DFT results

- α-Ce₃Al: HSEsol magnetic moment per atom 1.03 μ_B/atom
- dodecacalcium hepta-aluminate (Ca₁₂Al₁₄O₃₃) (I4̄), geometry: r2SCAN: HSE06 hybrid DFT calculated minimum direct band gap 3.17 eV [observed: Ca12Al14O33 (I-43d): band gap = 7.0 eV (stoichiometric insulating C12A7, approximate)]
- Bi₃(TeO₆)(BO₃) (P6₃), geometry: r2SCAN: HSE06 hybrid DFT calculated minimum direct band gap 4.14 eV
- LuNiSi3 (Cmmm): r2SCAN meta-GGA V/N 15.6 Å^3/atom
- cubic lead difluoride: AM05 c33 108 GPa, c44 21.4 GPa, c66 21.4 GPa [observed: C44 = 24.54 GPa (fluorite, single crystal)]
- Gd2O3 (Ia-3): HSE06+D3 magnetic moment per atom 0.00 μ_B/atom
- BaB6 (Pm-3m): r²SCAN+rVV10 isotropic shear modulus 141 GPa, aggregate Young's modulus 323 GPa, isotropic Poisson's ratio 0.146, c11 402 GPa, c12 26.5 GPa, c13 26.5 GPa [observed: Young's modulus = 385.4 GPa (293 K)]
- bowieite (dirhodium trisulfide): PBE+D3 V/N 15.4 Å^3/atom [observed: volume = 15.54 Å³/atom (diffraction)]
- spinel CdSc₂S₄: PBE+D3 V/N 21.8 Å^3/atom
- D022 vanadium trialuminide (I4/mmm): OFR2 V/N 14.3 Å^3/atom
- disodium molybdate (Na₂MoO₄) (Fd3̄m): RPBE lattice parameter a 9.399 Å [observed: a = 9.12 Å (spinel)]
- B2 IrAl (Pm-3m): OFR2 V/N 13.3 Å^3/atom